Simulation summary

When Si substituting for Ga in In2GaAlAs4 [R3m] (1 in 4) is calculated with DFT-PBEsol, the substitution energy is 1.15 eV.

We ran DFT-r2SCAN on LaNi2Ge2 [I4/mmm] (remark: doubtful: it includes the strain energy of another functional's geometry) and found that its energy of formation is -0.71 eV/atom.

We ran DFT-PBEsol on Sb substituting for S (next to 3 Mg and 1 Zn) in Mg2CdZnS4 [Pm] (1 in 16) (remark: doubtful) and found that its net spin moment of the cell is 0.332 μB and its largest spin moment on one atom is 0.088 μB.

We ran GFN1-xTB (tight binding) on a neutral W-site vacancy (site 1 of 2) in tungsten sulfoselenide (WSeS) [C2/m] (simulation box of 24 atoms) and found that its calculated gap between filled and empty levels is 0.000 eV.

We ran PET-MAD-S 1.6 (machine-learned potential) on a neutral Re vacancy in Ti4NbReIr2 [R-3m] (32-atom cell, from the pure elements) and found that its defect formation energy is 1.66 eV.

When MgZnTe2 [P3m1] is calculated with DFT-PBEsol, the volume is 30.6 Å³/atom.

We ran MACE-MPA-0 (machine-learned potential) on a neutral Si self-interstitial in Si3Ge5 [P-43m] (silicon-rich, 32 atoms/cell) and found that its defect formation energy is 2.67 eV.

When BaSr3H6N2Se12 [P-6] is calculated with PBE+D3(BJ) (remark: doubtful: it includes the strain energy of another functional's geometry), the energy of mixing from Ba2H3NSe6 and Sr2H3NSe6 in the P-62m structure is 2.156 meV/atom.

We ran PBE+D3(BJ) on the (11-20) surface of SrBiSbO6 [P312] (8.2 Å thick film) and found that its ionization energy is 6.79 eV.

We ran HSE06@PBE on a sheet of Bi2Sb2SeSTe4 and found that its calculated band gap is 1.17 eV.

We ran DFT-PBE on a neutral Si self-interstitial in B27 titanium monosilicide (simulation box of 32 atoms) and found that its density of states within about 0.4 eV of the Fermi level is 0.473 states/eV per atom.

When ZnGeO2 [Pm] is calculated with DFT-PBEsol, the mean electronic relative permittivity is 5.175 and the long-wavelength refractive index (mean over directions) is 2.275.

When the (010) surface of Hg2ZnTe3 [Imm2] (20.0 Å thick film) is calculated with DFT-PBEsol, the electron affinity is 4.34 eV.

When a (110) film of AlAs (about 14 Å thick, with N for the outermost As) is calculated with DFT-PBEsol, the mean distance to the nearest neighbour is 2.234 Å, the height between the outermost atoms is 10.63 Å and the distance from a replaced site to the nearest atom of the rest of the film is 1.858 Å.

We ran DFT-r2SCAN on a neutral Al-site vacancy (next to 4 P) in Ga6Al2P7As [P3m1] (48-atom cell, chemical potentials of the pure elements) and found that its defect formation energy is 5.53 eV.

When YScInN3 [I4mm] is calculated with DFT (LDA), the hole mass (harmonic mean over directions) is 0.375 m_e.

We ran DFT-PBE on La3Al [Pm-3m] and found that its density of states within about 0.4 eV of the Fermi level is 1.039 states/eV per atom.

We ran DFT-HSE06 on the (100) surface of KLaTiO4 [P4/nmm] (5.7 Å film) and found that its electron affinity is 1.33 eV.

When a sheet of cadmium chloride (CdCl2) [R-3m] (1L) is calculated with SCAN, the hole mass (harmonic mean over directions) is 1.078 m_e.

We ran PBEsol+D3(BJ) on a neutral Al-on-Ga antisite (site 2 of 2) in Ga2AlAs3 [P3m1] (24-atom cell, from the pure elements) (remark: doubtful: it includes the strain energy of another functional's geometry) and found that its defect formation energy is -0.19 eV.

We ran DFT-HSE06 on a sheet of ZrSnS4 and found that its calculated band gap is 1.12 eV.

As measured, H2NiSO5 (C2/c) has a = 6.829, b = 7.605, c = 7.463 Å (monoclinic kieserite type (alpha), single crystal, 293 K, C2/c setting, single-crystal XRD, on the paper's own axes). We ran DFT-PBE on dwornikite (H2NiSO5) and found that its lattice constant a is 6.760 Å, its lattice constant b is 7.814 Å and its lattice constant c is 7.493 Å.

When Ba2TiVS6 [P-3m1] is calculated with DFT-r2SCAN (remark: doubtful: it includes the strain energy of another functional's geometry), the energy of mixing from BaTiS3 and BaVS3 in the P63/mmc structure is 10.80 meV/atom.

We ran DFT-r2SCAN on CsPbBr2Cl [P4/mmm] and found that its mean electron mass is 0.23 m_e.

When Se on the Cl site (next to 2 Li and 4 Na) in Na4Li2MnCl8 [I4/mmm] (1 out of 16) is calculated with DFT-PBE (remark: doubtful: the moment doesn't fit the electron count, so bands are partly filled on this k-mesh), the net spin moment of the cell is 10.31 μB and the largest spin moment on one atom is 4.226 μB.

We ran DFT (LDA) on H4MnO2BrCl [Cm] and found that its net moment is 0.56 μB/atom.

We ran DFT-PBE on HfTiSi2O8 [I-4m2] and found that its volume is 10.5 Å³/atom.

We ran DFT-PBE on the (100) surface of Pd2HgCoO4 [C2/m] (11.8 Å film) and found that its calculated band gap is 0.00 eV.

When the (010) surface of TiVO4 [Cmmm] (9.9 Å thick film) is calculated with DFT-r2SCAN, the density of states within about 0.2 eV of the Fermi level is 0.256 states/eV per atom, the spin polarisation near the Fermi level is 100 % and the largest spin moment on one atom is 1.423 μB.

When Na4H3F [Pm-3m] is calculated with DFT-PBEsol, the bulk modulus is 30 GPa.

When Cl substituting for S in a sheet of Ta4SeS (1 in 4) is calculated with DFT-PBE, the substitution energy is 0.68 eV.

When the (11-20) surface of Sn3Ge [P3m1] (H-terminated 9.1 Å slab) is calculated with DFT-PBE, the calculated smallest direct gap is 0.578 eV.